Calculated properties

| Crystal | Space group | Case | experimental value | Method | Remark | Result |
|---|---|---|---|---|---|---|
| SnN | P-62m | - | - | r²SCAN+SOC | - | calculated band gap Eg 0.00 eV |
| OsSi4As4 | P1 | - | - | PBEsol | - | lowest zone-center optical phonon frequency (negative if imaginary) 130.4 cm-1; mean electronic dielectric constant ε∞ 16.70; orientationally averaged refractive index in the long-wavelength limit 4.087 |
| BiTaO4 | Cmc2_1 | - | - | MACE-MPA-0+D3(BJ) (machine-learned potential) | - | formation energy -2.45 eV/atom |
| fct CoPt | - | uniaxial strain ε = -2.4% along [110] | unstrained CoPt (phase not stated): band gap = 0 eV (metallic, no gap) | BLYP | - | calculated band gap Eg 0.00 eV |
| NaLaIn2Cl6 | R3 | - | - | HSE06 | - | lowest zone-center optical phonon frequency (negative if imaginary) 32.85 cm-1 |
| ordered Hf0.5Ti0.5Zn | P4mm | - | - | PBEsol | - | atomic volume 16.4 A^3/atom |
| BeAg2SiTe4 | I-4 | - | - | TASK | - | hole effective mass (harmonic mean over directions) 0.331 mₑ |
| CuCdZnO3 | P-3m1 | - | - | PBEsol+SOC | - | magnetization M 0.17 Bohr magnetons per atom |
| NiAuSn2 | P-3m1 | - | - | HSE06 | - | atomic volume 19.4 A^3/atom |
| ScRh2Ni | P4/mmm | in the unit cell of ScRh2Pt | - | r2SCAN | - | density of states N(E) averaged over approximately EF ± 0.2 eV 0.995 states/eV per atom; average Fermi velocity 3.366 10⁵ m/s; spin polarization ratio near the Fermi energy -10.46 %; maximum atom-resolved spin moment 0.723 μB; Drude plasma energy ħω_p averaged over directions 5.039 eV; intraband plasma energy for polarisation parallel to the basal plane 5.057 eV |
| CaClI | C2/m | uniaxial strain ε = +1.5% along [001] | - | r²SCAN+D3(BJ) | - | atomic volume 34.7 A^3/atom |
| ordered In0.5Al0.5Sb | R3m | uniaxial strain ε = -0.8% along [11-20] | - | PET-OMAD-S (machine-learned potential) | - | strain energy 0.407 meV per atom; uniaxial tensile stress (negative in compression) -0.506 GPa |
| Pb2AlNbO6 | Fm-3m | - | - | PBEsol | without LO-TO splitting | highest Γ-point phonon frequency 808 cm-1 |
| SrWO4 | Cmc2_1 | - | SrWO4 (I41/a): highest zone-centre phonon = 921 cm⁻¹ (room-temperature Raman scattering) | PBEsol | without LO-TO splitting | highest Γ-point phonon frequency 862 cm-1 |
| Pb2HgO2Cl2 | C2/m | - | - | r2SCAN | - | average distance from Pb to its 3 nearest neighbors 2.396 Å |
| AuGaSn | F-43m | in the unit cell of NiGaSn | - | r2SCAN | - | average nearest-neighbour interatomic distance 2.559 Å; ⟨d⟩ from the Au site to its 8 NNs 2.559 Å |
| RaMgPH | P3m1 | +1% biaxial strain in the (0001) plane, other dimensions held | - | r²SCAN+D3(BJ) | without LO-TO splitting | highest Γ-point phonon frequency 1031 cm-1 |
| Ba2LaNbO6 | C2/m | - | - | PET-MAD-S 1.6 (machine-learned potential) | without LO-TO splitting | highest Γ-point phonon frequency 746 cm-1 |
| Ca6Se3S2 | C2/m | - | - | MACE-MPA-0+D3(BJ) (machine-learned potential) | - | B0 46 GPa |
| HfZrCuZn | P4mm | - | - | PET-OMat-S (machine-learned potential) | - | B0 112 GPa |
| ordered Mg0.5Cd0.5PbP2 | I-4 | - | - | PET-OMat-S+D3(BJ) (machine-learned potential) | - | B0 53 GPa |
| IrRhAgGa | F-43m | - | - | MS2 | - | density of states N(E) averaged over approximately EF ± 0.2 eV 0.946 states/eV per atom; average Fermi velocity 3.816 10⁵ m/s |
| SrHfPd2 | P4/mmm | - | - | HISS | - | θD^el 225.3 K |
| LiNbS3 | R3c | - | - | MACE-MPA-0 (machine-learned potential) | doubtful: the cell is unstable against strain in DFT | elastic stiffness coefficient c11 52.14 GPa; elastic stiffness coefficient c12 35.97 GPa; elastic stiffness coefficient c13 23.76 GPa; elastic stiffness coefficient c33 80.62 GPa; elastic stiffness coefficient c44 -15.25 GPa |